Computed values

crystal	space group	case	measured	method	remark	result
C11b Cr2Al(100) surface	I4/mmm	slab thickness = 4.4 Å	-	PBEsol	doubtful	work function 4.07 eV
Nb3Rh	Pm-3n	neutral Rh vacancy, 32-atom cell	-	PBE	-	density of states within about 0.4 eV of the Fermi level 0.973 states/eV per atom
ZnAl2O4 spinel	Fd-3m	neutral Zn vacancy, 28-atom cell, from the pure elements	-	r2SCAN	-	formation energy 6.87 eV
hexagonal HfSiC2(11-20) surface	P63mc	slab thickness = 5.0 Å	-	PBE	-	work function 3.67 eV
orthorhombic In3PAsSb(010) surface	Imm2	slab thickness = 8.9 Å	-	PBE	-	electron affinity 4.12 eV
tetragonal HfZr2TiO8	I-4	-	-	r2SCAN	-	formation energy -3.63 eV per atom
tetragonal In2AlNSb2(100) surface	I-4m2	slab thickness = 8.2 Å	-	PBE	-	work function 4.17 eV
monoclinic LaScTa2O8	Cm	-	-	PBEsol	doubtful	mean electron effective mass 1.53 electron masses
orthorhombic TaWN2(100) surface	Imm2	slab thickness = 5.8 Å	-	PBE	-	density of states within about 0.2 eV of the Fermi level 0.639 states/eV per atom
orthorhombic HfMoP2(010) surface	Imm2	slab thickness = 5.1 Å	-	PBEsol	-	density of states within about 0.2 eV of the Fermi level 0.689 states/eV per atom
GaAlO3	Cm	Cl substituting for O (next to 1 Al and 2 Ga), 1 in 18	GaAlO3 (alloy, R-3c): band gap = 6.45 eV (film, XPS energy-loss onset)	PBEsol	-	calculated widest gap near the Fermi level 2.339 eV; calculated gap between filled and empty levels 0.000 eV
tetragonal Ti2CN(110) surface	P4/mmm	slab thickness = 8.5 Å	-	LDA	doubtful: it includes the strain energy of another functional's geometry	surface energy 1.82 J/m²
YNi	-	(001) surface slab, thickness ~11 Å, Cr replacing the outermost Ni atoms	-	r2SCAN	-	density of states within about 0.2 eV of the Fermi level 0.799 states/eV per atom; spin polarisation near the Fermi level -0.91 %; largest spin moment on one atom 3.787 μB
orthorhombic BaNiF4	Cmc21	-	-	PBEsol	-	net magnetic moment 0.33 μB per atom
orthorhombic Ti2IrNiGe2	Pmn21	-	-	r2SCAN	-	density of states within about 0.4 eV of the Fermi level 0.596 states/eV per atom
monoclinic NaLiS2(010) surface	C2/m	slab thickness = 11.4 Å	-	PBEsol	-	surface energy 0.45 J/m²